Computed values

| crystal | space group | theory | remark | formation energy [eV per atom] | lab value |
|---|---|---|---|---|---|
| MgPt7 | Fm-3m | PBEsol | - | -0.33 | formation enthalpy = -211.2 kJ/mol, or -0.2736 eV/atom (powder, 298 K, solution calorimetry in liquid tin) |
| ordered In0.2Ga0.2Al0.6Sb | R3m | r²SCAN+rVV10 | - | -0.21 | - |
| MgScCuP2 | P3m1 | HSE06 | doubtful: it includes the strain energy of another functional's geometry | -0.97 | - |
| Ti6AlIn2N3 | C2/m | PBEsol | - | -1.20 | - |
| Ag2AsNi3 | R-3m | SCAN | doubtful: it includes the strain energy of another functional's geometry | -0.02 | - |
| Al2Mg6N | Fm-3m | HSE06 | - | -0.15 | - |
| Al4AsGa2Sb5 | R3 | MACE-MPA-0 (machine-learned potential) | - | -0.21 | - |
| Rb2TaSCl5 | I4mm | r2SCAN | - | -1.88 | - |
| IrPSe | P2_13 | HSE06 | - | -0.84 | - |
| ScNbCo4 | F-43m | SCAN | doubtful: it includes the strain energy of another functional's geometry | -0.11 | - |
| HfO6SnZn2 | P2_1/c | MACE-MPA-0 (machine-learned potential) | - | -2.19 | - |
| AsGa6N2P2Sb | P1 | HSE06 | - | -0.25 | - |
| Sr2AuZn | R3m | OFR2 | - | -0.47 | - |
| ordered AgIn0.5Ga0.5 | P4/mmm | SG4 | - | 0.00 | - |
| GaIr3Sc2 | R-3m | r2SCAN | - | -0.89 | - |
| AlNZr2 | R-3m | PBEsol | - | -1.16 | - |